Calculated properties

tetragonal CuSnY (No. 129) was studied in HISS+SOC, where its mean atomic volume equals 22.0 Å³ per atom.
cubic IrNbSi (No. 216) was studied in LDA, where its mean atomic volume equals 16.7 Å³ per atom. Experimentally, IrNbSi (Pnma) has a volume of 14.76 Å³/atom (diffraction).
Ni2Zn2Ge (P-3m1) was studied in r²SCAN-L, where its mean atomic volume equals 13.7 Å³ per atom.
PdCuSc2 (Fm-3m) was studied in LDA, where its mean atomic volume equals 16.4 Å³ per atom.
MgIn3 (Fmmm) was studied in LDA, where its mean atomic volume equals 23.0 Å³ per atom.
orthorhombic BrTeY (No. 59) (+2% biaxial strain parallel to (001)) was studied in PET-MAD-S 1.6+D3(BJ) (machine-learned potential), where its mean atomic volume equals 35.7 Å³ per atom.
Within HSE06, trigonal K3Lu3S5Se (No. 157) is found to have a mean atomic volume of 25.8 Å³ per atom.
gray elemental selenium was studied in PBEsol+D3 (remark: doubtful: it relaxed to a cell whose proportions differ from the given one's by over 8%), where its mean atomic volume equals 23.0 Å³ per atom. As measured, it has a volume of 26.10 Å³/atom (diffraction).
Within r²SCAN+SOC, Ti2ZnGa (P4/mmm) is found to have a mean atomic volume of 15.3 Å³ per atom.
Within LDA, Ta2RhPd (P4/mmm) is found to have a mean atomic volume of 15.2 Å³ per atom.
Within GFN1-xTB (tight binding), trigonal AlAs3Ga2 (No. 156) (+3.6% biaxial strain parallel to (0001)) is found to have a mean atomic volume of 24.5 Å³ per atom.
Within LDA, Ge2CSi5 (I-4) is found to have a mean atomic volume of 17.3 Å³ per atom.
Within SevenNet-0 (machine-learned potential), tetragonal Cl4H2KRb (No. 97) is found to have a mean atomic volume of 25.7 Å³ per atom.
Within EAM (force field), tetragonal CoPdZr4 (No. 123) is found to have a mean atomic volume of 19.6 Å³ per atom.
Within MS0, orthorhombic AgScSe3Sr (No. 63) is found to have a mean atomic volume of 24.3 Å³ per atom.
Within PET-MAD-S 1.6 (machine-learned potential), orthorhombic La4O4STe (No. 65) (+0.8% biaxial strain parallel to (100)) is found to have a mean atomic volume of 21.3 Å³ per atom.
tetragonal AsIn2Ni4SbTi4 (No. 82) was studied in HSE06, where its mean atomic volume equals 16.4 Å³ per atom.
rhombohedral Sb4Se3 (No. 166) (P = 1 GPa) was studied in r²SCAN+D3(BJ), where its mean atomic volume equals 27.5 Å³ per atom.
Mg3BN3 (P63/mmc) (-0.5% biaxial strain in the (11-20) plane) was studied in vdW-DF2, where its mean atomic volume equals 12.8 Å³ per atom. In the lab, unstrained Mg3BN3 (P63/mmc) shows a volume of 12.46 Å³/atom (diffraction).
Within SOGGA, tetragonal B2Ta3 (No. 127) is found to have a mean atomic volume of 12.3 Å³ per atom.
tetragonal Ga3Mg2SiY6 (No. 107) was studied in HISS, where its mean atomic volume equals 23.9 Å³ per atom.
Within PET-OMat-S (machine-learned potential), KNaMg2Bi2 (P4mm) is found to have a mean atomic volume of 32.6 Å³ per atom.
Within PET-OMAD-S (machine-learned potential), trigonal CsSbSn (No. 156) (remark: doubtful: it relaxed to a cell whose proportions differ from the given one's by over 8%) is found to have a mean atomic volume of 39.7 Å³ per atom.
Within r2SCAN, B19 IrW (No. 51) (+1.5% biaxial strain parallel to (100)) is found to have a mean atomic volume of 15.2 Å³ per atom. Experimentally, unstrained IrW (Pmma) has a volume of 14.78 Å³/atom (diffraction).
orthorhombic perovskite lanthanum gallium oxide (-0.75% biaxial strain parallel to (001)) was studied in PBEsol, where its mean atomic volume equals 11.6 Å³ per atom. Experimentally, unstrained LaGaO3 (Pnma) has a volume of 11.74 Å³/atom (diffraction).
Within SevenNet-l3i5 (machine-learned potential), trigonal Au2Pt3 (No. 164) is found to have a mean atomic volume of 16.7 Å³ per atom.
Within Stillinger-Weber (force field), orthorhombic HgS2SeZn2 (No. 44) is found to have a mean atomic volume of 22.5 Å³ per atom.
Bi2O2S (P-3m1) was studied in TM, where its mean atomic volume equals 18.4 Å³ per atom.
Within PBEsol, trigonal AlGa2InSb4 (No. 156) is found to have a mean atomic volume of 30.2 Å³ per atom.
rhombohedral P2ScTi (No. 166) (P = 15 GPa) was studied in BEEF-vdW, where its mean atomic volume equals 15.2 Å³ per atom.
WTiSi (Pmmn) was studied in SCAN, where its mean atomic volume equals 15.3 Å³ per atom.
Within PBEsol, Mn2CoSn (F-43m) (+1.2% uniaxial strain along [111]) (remark: doubtful) is found to have a mean atomic volume of 13.0 Å³ per atom.